First-principles data

With HSE06, we obtain for GaO (#92) a computed minimum direct band gap of 4.918 eV. With HSE06, we obtain for Ge2Si (#5) a computed minimum direct band gap of 1.345 eV. Calculations on the (110) surface of Ba2CdAsBi (Cmc21) (9.1 Å film) with HSE06 yield a computed minimum direct band gap of 0.963 eV. With PBEsol, we obtain for the (101) facet of P2SrZn2 (#139) (d_slab = 11.2 Å) a computed minimum direct band gap of 0.889 eV. Experiment gives bulk P2SrZn2 (P-3m1) a smallest direct gap of 1.89 eV (powder, diffuse reflectance).